Calculated properties

When Ti2Cr2C3 in C2/m, No. 12 is calculated with optB86b-vdW, the calculated bandgap energy is 0.00 eV.
When RbMgH2F in P4/mmm, No. 123 (under uniaxial strain of +2.25% in the [110] direction) is calculated with r2SCAN+D4+SOC, the calculated bandgap energy is 3.33 eV.
We ran HSE06+D3 on 4H-SnS2 in P63mc (+0.75% shear strain between [1-100] and [11-20]) and found that its calculated bandgap energy is 2.29 eV. In experiments on unstrained SnS2 (4-layer polytype, P63mc), the band gap is 2.22 eV (optical absorption).
When chalcopyrite CuGaSe2 (under uniaxial strain of +1.6% in the [100] direction) is calculated with DD-RSH-CAM, the calculated bandgap energy is 1.75 eV. Experimentally, unstrained CuGaSe2 (chalcopyrite, I-42d) has a band gap of 1.71 eV.
When BaCaOS in P63mc is calculated with LC-ωPBE, the calculated bandgap energy is 9.50 eV.
When Pt2Ge in I4/mmm, No. 139 is calculated with PBEsol, the calculated bandgap energy is 0.00 eV.
We ran HSEsol on ZrV3Ru4 in P4/mmm, No. 123 and found that its calculated bandgap energy is 0.00 eV.
When ordered Sr3Si0.5Ge0.5O in Imm2, No. 44 (under 0.5 GPa pressure) is calculated with mBJ, the calculated bandgap energy is 0.56 eV.
When CdZnGeSe4 in I-4 (-1.2% uniaxial strain along [100]) is calculated with HSE06, the calculated bandgap energy is 1.83 eV.
When PtTeBr2 in P2_1/m, No. 11 (same cell size and shape as PtTeCl2) is calculated with HSE06, the calculated bandgap energy is 1.53 eV.
We ran GW (G₀W₀@r2SCAN) on InGaZnO4 in R3m, No. 160 (under 2.5 GPa pressure) and found that its calculated bandgap energy is 3.25 eV. In experiments on InGaZnO4 (R-3m) at ambient pressure, the band gap is 3.5 eV (single crystal).
We ran MS-B86bl on rock-salt TiC (under uniaxial strain of +1.5% in the [110] direction) and found that its calculated bandgap energy is 0.00 eV.
When Sn4PbSe5 in I4/m, No. 87 (under 8 GPa pressure) is calculated with WC, the calculated bandgap energy is 0.00 eV.
We ran SOGGA11 on TiTe in I4_1md, No. 109 (same cell size and shape as HfTe) and found that its calculated bandgap energy is 0.00 eV.
When ordered K3Au2Br0.5Cl0.5 in I4/mmm, No. 139 is calculated with DD-RSH-CAM, the calculated bandgap energy is 0.85 eV.
We ran HSE06 on LiPd2In in Fm-3m, No. 225 and found that its calculated bandgap energy is 0.00 eV.